DFT results

crystal & space group & experiment & method & remark & result \\
\hline
MgZnSi2O6 & Pbcn & - & an optimally tuned hybrid (PBE-based, with a spin-orbit correction) & - & calculated excess of the least direct gap over the band gap, by the optimally tuned hybrid 0.04 eV \\
ZrCl2 & P-6m2 & - & HSE06+D3 & - & net moment 0.00 μB/atom \\
alpha-NaHg & - & - & r²SCAN & - & ratio of the second-greatest to the greatest of the three principal plasma energies 0.98 \\
BaRh2P2 & I4/mmm & - & r²SCAN & - & energy above competing phases -95 meV/atom; states at Fermi level 0.65 per eV per atom \\
Cs2SeI6 & Fm-3m & - & r²SCAN+rVV10 & - & density 4.89 g/cm³; energy above competing phases -1 meV/atom; cohesive energy 2.29 eV/atom \\
La2Lu5Ru2Rh2 & I4/mmm & - & r²SCAN & - & energy of formation -0.57 eV/atom \\
CdAlBO4 & I-4 & - & r²SCAN & without LO-TO splitting & top optical phonon 929 cm-1 \\
Hf2GeTe2 & P-3m1 & - & r²SCAN & - & phonon-limited resistivity at 300 K along the best direction in r2SCAN 19.40 μΩ cm; ratio of the highest to the lowest resistivity by direction in r2SCAN 5.03; phonon-limited resistivity at 77 K by Ziman's formula in r2SCAN 4.60 μΩ cm; rise of the phonon-limited resistivity with temperature at 300 K in r2SCAN 0.356 % per K; Drude lifetime of the electrons at 300 K in r2SCAN 15.2 fs; plasma energy in r2SCAN 3.49 eV \\
LaTiNbO6 & Cc & - & DD-r²SCANH with spin-orbit coupling & - & excess of the least direct gap over the band gap by DD-r2SCANH 0.17 eV \\
PbGa2Sb2O7 & R32 & - & r²SCAN, static, by perturbation theory & - & largest static d for like polarisations 3.83 pm/V; powder-averaged static d 2.64 pm/V \\
rhombohedral beta-CuSCN & - & band gap 3.6 eV (beta, hexagonal (rhombohedral), powder, UV-visible absorption) & HSE06 & - & calculated band gap 3.42 eV \\
rock-salt SrO & - & electron mass 0.77 m_e (polaron, Hall mobility) & r²SCAN & - & density-of-states mass of the electrons 1.21 mₑ; electron mass in the lightest direction 0.52 mₑ; electron mass in the heaviest direction 0.52 mₑ; electrons' distance to the next band at their edge 4.69 eV; density-of-states mass of the holes 4.85 mₑ; hole mass in the lightest direction 1.41 mₑ \\
rock-salt ThC & Fm-3m & density 10.64 g/cm³ (X-ray density) & vdW-DF3-opt2 & - & density 10.73 g/cm³; states at Fermi level 0.513 per eV per atom \\
AlHf3N2 & P6_3/mmc & - & linear response in PBEsol & - & electron-phonon coupling λ 0.39 \\
ZrSi & Fm-3m & - & PBEsol, Reuss's bound at 300 K & - & Reuss bulk modulus at 300 K by PBEsol 118 GPa \\
K2(ClF4)(HF2) & C2/m & - & HSE06 & - & electronic permittivity 1.90; lowest optical vibration at Γ 53 cm⁻¹; highest vibration at Γ, with the longitudinal shift 1564 cm⁻¹ \\
YBi(AsO4)2 & I-4m2 & - & HSE06 & - & energy of formation -1.89 eV/atom \\
monoclinic PbSeO4 & - & - & r²SCAN+rVV10 & - & net moment 0.00 μB/atom \\
NaInBr2 & R-3m & - & r²SCAN+rVV10 & - & volume 30.2 Å³/atom \\
LiTh2Ru3 & R-3m & - & r²SCAN & - & volume 18.4 Å³/atom \\
MoReO5 & Amm2 & - & r²SCAN & - & density 6.72 g/cm³; cohesive energy 5.75 eV/atom; states at Fermi level 0.338 per eV per atom \\
PbHfSe3 & Pnma & - & r²SCAN+rVV10 & - & lowest optical vibration 22 cm⁻¹; highest vibration at Γ, with the longitudinal shift 221 cm⁻¹ \\
InIBr2Cl2 & C2/m & - & rev-vdW-DF2 & - & volume 31.9 Å³/atom \\
LuThRh6 & Fm-3m & - & PBEsol & - & energy of formation -0.59 eV/atom \\